Computed values

1. Al5N4As (space group I-4m2): DFT-HSE06 (remark: without LO-TO splitting) top optical phonon 765 cm⁻¹
2. Zr2InN (space group P63/mmc), -0.75% biaxial strain in the (0001) plane: DFT-PBEsol (remark: without LO-TO splitting) top optical phonon 536 cm⁻¹
3. LuRuIn5 (space group P4/mmm): DFT-HSE06 (remark: without LO-TO splitting) top optical phonon 207 cm⁻¹
4. cubic Mn2RuSn (space group F-43m): DFT-HSE06 (remark: without LO-TO splitting) top optical phonon 238 cm⁻¹
5. Pb4CaTe5 (space group I4/mmm): DFT-r2SCAN (remark: without LO-TO splitting) top optical phonon 163 cm⁻¹
6. PbHOBr (space group P63mc): vdW-DF2 (remark: without LO-TO splitting) top optical phonon 3434 cm⁻¹
7. B8 BaO, -2.4% uniaxial deformation along [1-100]: WC (remark: without LO-TO splitting) top optical phonon 433 cm⁻¹ [lab value: unstrained BaO (Fm-3m): highest zone-centre phonon = 146 cm⁻¹ (infrared TO mode)]
8. HfVTi2N4 (space group Pmmm): DFT-PBEsol (remark: without LO-TO splitting) top optical phonon 610 cm⁻¹
9. Ti (space group P6/mmm), +1.5% uniaxial strain along [0001], other dimensions held: DFT-HSE06 (remark: without LO-TO splitting) top optical phonon 244 cm⁻¹
10. TiHf2O6 (space group P-31m): DFT (LDA) (remark: without LO-TO splitting) top optical phonon 758 cm⁻¹
11. NaLi2BiCl6 (space group R3), lattice fixed to that of NaLi2BiBr6: DFT-r2SCAN (remark: without LO-TO splitting) top optical phonon 325 cm⁻¹
12. ClF (space group P21/c): PET-OMat-S+D3(BJ) (machine-learned potential) (remark: doubtful: it relaxed to a cell whose proportions differ from the given one's by over 8%; without LO-TO splitting) top optical phonon 641 cm⁻¹
13. NbAl2 (space group Cmmm): DFT-HSE06 (remark: without LO-TO splitting) top optical phonon 390 cm⁻¹
14. Y2Ir2Cd (space group Immm): PET-OMat-S (machine-learned potential) (remark: without LO-TO splitting) top optical phonon 185 cm⁻¹
15. AgSeO3 (space group P21/m), on the lattice of AgTeO3: DFT-PBEsol (remark: without LO-TO splitting) top optical phonon 785 cm⁻¹
16. TaRhNiLi (space group I-4m2), lattice fixed to that of TaRhNiCu: MACE-MPA-0 (machine-learned potential) (remark: without LO-TO splitting) top optical phonon 485 cm⁻¹